Be3Zn2S5 (R3m) by DFT-PBEsol → lowest optical phonon at the zone centre (negative if imaginary) 58.97 cm⁻¹, mean electronic relative permittivity 5.655, long-wavelength refractive index (mean over directions) 2.378, birefringence (extraordinary less ordinary index) 0.026
SnSi4C5 (Imm2) by DFT-PBEsol → lowest optical phonon at the zone centre (negative if imaginary) 150.5 cm⁻¹
AlAu6Ta (P4/mmm), on the lattice of TaPt6Al by DFT-PBEsol → lowest optical phonon at the zone centre (negative if imaginary) 69.83 cm⁻¹
Pd8TeS (P-4), -2.4% biaxial strain in the (001) plane, other dimensions held by DFT-PBEsol → lowest optical phonon at the zone centre (negative if imaginary) 66.73 cm⁻¹
IrBaBr6 (R-3m) by DFT-r2SCAN (remark: doubtful) → lowest optical phonon at the zone centre (negative if imaginary) -30.11 cm⁻¹
Al2CO (R-3m), +1% biaxial strain in the (11-20) plane by DFT-r2SCAN → lowest optical phonon at the zone centre (negative if imaginary) 150.4 cm⁻¹
zinc-blende ZnTe, +3% shear strain between [110] and [001] by DFT-r2SCAN → lowest optical phonon at the zone centre (negative if imaginary) 173.0 cm⁻¹, mean electronic relative permittivity 7.862, long-wavelength refractive index (mean over directions) 2.804 [measured: unstrained ZnTe (F-43m): refractive index 2.719 (at 2000 nm, 293 K, recommended fit to published measurements); unstrained ZnTe (zincblende, F-43m): electronic permittivity 7.3]
InGa4Sb5 (Imm2) by PET-OMAD-S (machine-learned potential) → lowest optical phonon at the zone centre (negative if imaginary) 37.23 cm⁻¹
PbCdSn2Se4 (Pmmm), +2.25% shear strain between [100] and [010] by N12 → lowest optical phonon at the zone centre (negative if imaginary) -56.65 cm⁻¹
PtNiNb (C2/c), +4.5% biaxial strain in the (001) plane, other dimensions held by PET-MAD-S 1.6 (machine-learned potential) → lowest optical phonon at the zone centre (negative if imaginary) 73.72 cm⁻¹
AlOsMoLi (F-43m), +2.4% biaxial strain in the (001) plane, other dimensions held by DFT-r2SCAN → lowest optical phonon at the zone centre (negative if imaginary) 158.7 cm⁻¹
AlGaO2 (R-3m), +2.4% uniaxial strain along [1-100] by DFT-r2SCAN → lowest optical phonon at the zone centre (negative if imaginary) 115.8 cm⁻¹
Mn5Cd2Te7 (R3m) by MACE-MPA-0 (machine-learned potential) (remark: not the ground state) → lowest optical phonon at the zone centre (negative if imaginary) 17.07 cm⁻¹
BiSbSTe2 (Cm), +2% uniaxial strain along [010], other dimensions held by r2SCAN+D3(BJ) → lowest optical phonon at the zone centre (negative if imaginary) -54.39 cm⁻¹
Ge2Si3C3 (Pm) by DFT-r2SCAN → lowest optical phonon at the zone centre (negative if imaginary) 122.8 cm⁻¹
HgHf2I2Br2 (C2/m) by DFT-r2SCAN → lowest optical phonon at the zone centre (negative if imaginary) 13.12 cm⁻¹
Mg4Bi2AsPO12 (Amm2), at 6 GPa by DFT-r2SCAN → lowest optical phonon at the zone centre (negative if imaginary) -60.94 cm⁻¹, mean electronic relative permittivity 3.452, long-wavelength refractive index (mean over directions) 1.858
KCdP (P63/mmc) by DFT-PBEsol → lowest optical phonon at the zone centre (negative if imaginary) 47.81 cm⁻¹
Si2CN4 (Aea2), +2.4% uniaxial strain along [100], other dimensions held by DFT-HSE06 → lowest optical phonon at the zone centre (negative if imaginary) 120.1 cm⁻¹
calcium squarate (I41/amd) by DFT-r2SCAN → lowest optical phonon at the zone centre (negative if imaginary) 59.37 cm⁻¹, mean electronic relative permittivity 2.797, long-wavelength refractive index (mean over directions) 1.672, birefringence (extraordinary less ordinary index) 0.355
Mg2TiSn (P4/mmm) by DFT-HSE06 → lowest optical phonon at the zone centre (negative if imaginary) 162.5 cm⁻¹
Nb6AlBi (Pm-3) by MACE-MPA-0 (machine-learned potential) → lowest optical phonon at the zone centre (negative if imaginary) 96.43 cm⁻¹
rhombohedral boron nitride by r2SCAN+rVV10 → lowest optical phonon at the zone centre (negative if imaginary) 761.8 cm⁻¹, mean lattice thermal conductivity at 300 K with a single isotope of each element 327.9 W/(m K)
Sc2SeS (R-3m) by DFT-HSE06 → lowest optical phonon at the zone centre (negative if imaginary) 165.0 cm⁻¹